Computed values

KSbO2 (C2/c) by DFT-r2SCAN => volume 19 Å³/atom
D03 YMg3 (Fm-3m) by DFT-PBE => volume 25 Å³/atom
FeGe2S5 (Ccc2) by DFT-r2SCAN => volume 34 Å³/atom
CrF2 (P21/c) by r2SCANh => volume 13 Å³/atom; vs experiment: volume 12.96 Å³/atom (diffraction)